First-principles data

crystal, symmetry, system, theory, remark, result, measured
SnS, -, "sheet, +3.2% uniaxial strain along a shortest lattice vector", PBEsol, -, "strain energy 3.898 meV/atom; σ2D (uniaxial, tensile positive) 0.978 N/m", -
tetragonal Bi2MnFeO6, "P4/mmm, #123", under an applied pressure of 8 GPa, SevenNet-0 (machine-learned potential), -, mean atomic volume 11.7 A^3/atom, -
Ta2NbSi6, C222, +0.8% biaxial strain in the (001) plane, PBE, -, a 4.845 Å; cell length b 8.396 Å; unit-cell edge length c 6.582 Å; ρ 7.730 g/cm^3; mean NN distance 2.584 Å; shortest Nb nearest-neighbour distance 2.616 Å, -
tetragonal Mg2SSe, "P-4m2, #115", ε_biax = +2% in the (001) plane, PBEsol, -, a 4.181 Å; unit-cell edge length c 5.606 Å; ρ 2.705 g/cm^3; mean NN distance 2.496 Å; shortest Se nearest-neighbour distance 2.562 Å; maximum distance from Se to its first-shell neighbors 2.562 Å, -
wurtzite InP, P63mc, -, HSE06@PBE, -, calculated min. direct gap 1.131 eV, "InP (P63mc): band gap 1.42 eV (nanostructure, 300 K, photoluminescence)"
Ti3NiAl2C, Fd-3m, -, PBE, -, E_form -0.68 eV atom⁻¹, -
monoclinic Co4GeSi3, "Pm, #6", -, PET-OMat-S (machine-learned potential), without LO-TO splitting, highest optical phonon frequency at Γ 401 cm^-1, -
trigonal Mo2SeTe3, "P3m1, #156", uniaxially strained by -1.6% along [0001], rev-vdW-DF2, -, mean atomic volume 23.7 A^3/atom, -
tetragonal LiAgO, "I4/mmm, #139", -, HSE06, -, calculated band gap Eg 2.32 eV, -
MgZnPI, -, "two-dimensional crystal, +1% in-plane uniaxial strain perpendicular to the shortest lattice vector", PBE+D3(BJ), doubtful, ionisation energy 3.26 eV, -
trigonal In3GaSe4, "P3m1, #156", uniaxially strained by +1% along [0001], PBE+D3, -, effective mass of electrons 0.08 m_e, -
rhombohedral HgZnSn2O6, "R3, #146", ε_biax = -1.2% in the (0001) plane, PET-OMAD-S (machine-learned potential), -, strain energy 3.472 meV/atom; average in-plane stress (σxx + σyy)/2 (tensile > 0) -3.825 GPa, -